DFT results

According to SevenNet-0+D3(BJ) (machine-learned potential), ordered Ba₀.₅Sr₀.₅ZrO₃ in Amm2 (biaxially strained by -2% in the (100) plane) has an elastic strain energy of 13.28 meV/atom and a mean biaxial stress (tension positive) of -7.516 GPa.
At the PET-OMat-S (machine-learned potential) level, intermetallic Hf₂Ga₃ in Cmcm shows an enthalpy of formation of -0.37 eV/atom.
According to DFT-PBEsol, CaMgPH in R3̄m (biaxially strained by +1% in the (0001) plane) has a calculated minimum vertical band gap of 2.191 eV.
According to DFT-r2SCAN, In₆AlAs₆Bi in R3m has a ρ of 5.626 g/cm^3, an avg. NN distance rNN of 2.642 angstrom, a lattice constant a of 4.333 angstrom, a lattice parameter c of 74.86 angstrom and an average distance from the Bi site to its 4 nearest neighbors of 2.796 angstrom.
At the SCAN level, intermetallic CoNi in P3̄m1 shows a total magnetic moment per atom of 1.24 μB per atom. Measurements on Co0.5Ni0.5 (alloy, Fm-3m) find a saturation moment per atom of 1.14 μB.
At the WC level, titanium tantalum silicide (TiTa₂Si₂) in P4/mbm shows a D(E) averaged from about 0.2 eV below to about 0.2 eV above EF of 0.294 states/eV per atom.
At the DFT-PBEsol level, intermetallic MnPtPdAl in F4̄3m (P = 4 GPa) shows an average volume per atom of 14.0 Å^3/atom.
According to DFT-HSE06, beryllium germanide (Be₂Ge) in Fm3̄m has a D(E) averaged from about 0.2 eV below to about 0.2 eV above EF of 0.046 states/eV per atom.
According to DFT-PBEsol, intermetallic Ni₄Ru₃Al in Pmmm has an average volume per atom of 11.9 Å^3/atom.
At the DFT-PBEsol level, intermetallic NbMoGa₆ in P4/mmm shows an enthalpy of formation of -0.24 eV/atom.
According to DFT-HSE06, Na3BrI2 in Cm (P1 order) (remark: doubtful: it includes the strain energy of another functional's geometry) has an E − E(Imm2 ordering) of 1.951 meV/atom.
According to B1WC, AgC4P3 in Ima2 has a strong-absorption edge at α = 10 × 10⁴ cm⁻¹ of 1.106 eV, a R(589 nm) of 37.01 %, a n at 589 nm of 2.265, an extinction coefficient at 589 nm of 1.930, a n at 193 nm of 1.103 and an extinction coefficient at 193 nm of 0.889.
According to DFT-PBEsol, lead iron niobium oxide (Pb₂FeNbO₆) in Fm3̄m (remark: not the ground state) has an average volume per atom of 12.6 Å^3/atom.
At the DFT-HSE06 level, CsErS2 in R-3m shows a calculated band gap of 2.99 eV.
At the optB88-vdW level, face-centered cubic iridium ([110]–[001] shear strain: +3%) shows a D(E) averaged from about 0.2 eV below to about 0.2 eV above EF of 0.988 states/eV per atom, a mean Fermi velocity ⟨vF⟩ of 7.478 10⁵ m/s, an elastic strain energy of 10.56 meV/atom and a τ of 7.290 GPa.
At the rVV10 level, C7H7BrO4 in P-1 (remark: doubtful) shows an effective mass of electrons of 8.84 m0.
At the PET-OMAD-S (machine-learned potential) level, molybdenum indium silicide (Mo₆InSi) in P4/mmm shows an incompressibility of 221 GPa.
According to DFT-HSE06, tetrataenite (NiFe) has a D(E) averaged from about 0.2 eV below to about 0.2 eV above EF of 0.370 states/eV per atom, a spin polarisation near the Fermi level of -48.32 % and a max. atomic spin moment ms of 3.037 Bohr magnetons. In experiments on NiFe (alloy, Fm-3m), the ordered moment is 2.6 μB (for Fe, neutron diffuse scattering).
At the MS-B86bl level, intermetallic Ta₈Pb in I4/mmm shows a calculated band gap of 0.00 eV.
At the vdW-DF-C09 level, YHf2Al4 in I4/mmm shows a D(E) averaged from about 0.2 eV below to about 0.2 eV above EF of 0.799 states/eV per atom.
According to DFT-r2SCAN, intermetallic YPt₂Sn in P6₃/mmc (+1.5% uniaxial deformation along [11̄00]) has an avg. transverse strain εT of -0.514 %.
According to r2SCAN-L, delta-WN in P-6m2 has an average volume per atom of 10.4 Å^3/atom. In the lab, WN (P-6m2) shows a volume of 10.23 Å³/atom (diffraction).
At the DFT-r2SCAN level, Pd₇Ge₃Si in P6̄m2 shows a calculated band gap of 0.00 eV.
According to SCAN, LiLuNiSi in F-43m has a harmonic average of the effective mass of holes over crystal directions of 0.325 m0.
According to r2SCAN-L, GeH₃Br in Cmc2₁ has an effective mass of electrons of 0.58 m0.
At the DFT-r2SCAN level, ordered Mg₀.₅Zn₀.₅HfPt₂ in R3̄m shows a lattice constant a of 4.552 angstrom, a lattice parameter c of 22.26 angstrom, a ρ of 15.30 g/cm^3, an avg. NN distance rNN of 2.770 angstrom, a shortest Mg–neighbor distance in the first coordination shell of 2.766 angstrom and a maximum first-shell bond length around magnesium of 2.787 angstrom.
According to DFT-HSE06, B2 RhAl in Pm-3m (+1.5% biaxial strain in the (001) plane, other dimensions held) has a calculated band gap of 0.00 eV.
According to DFT-r2SCAN, intermetallic CoAl₂ in Fddd (constrained to the CoCd₂ lattice) has a total magnetic moment per atom of 0.42 μB per atom.
According to GW (G0W0 from r2SCAN), chalcopyrite magnesium silicon phosphide has a calculated minimum vertical band gap of 2.196 eV. When it is measured, the band gap is 2.34 eV (chalcopyrite, UV-vis-NIR transmittance).
According to HSE06+D3(BJ), C6Cl4S4 in P21/c has a calculated band gap of 2.04 eV.
According to DFT-HSE06, Mg4La2PtAg in Amm2 has a lowest ω_opt(Γ) (< 0 if imaginary) of 62.89 cm-1.
At the DFT-r2SCAN level, intermetallic UCo₃ in R3̄m (biaxially strained by +1.5% in the (0001) plane) shows a D(E) averaged from about 0.4 eV below to about 0.4 eV above EF of 1.489 states/eV per atom, an elastic strain energy of 7.736 meV/atom and a mean biaxial stress (tension positive) of 6.223 GPa.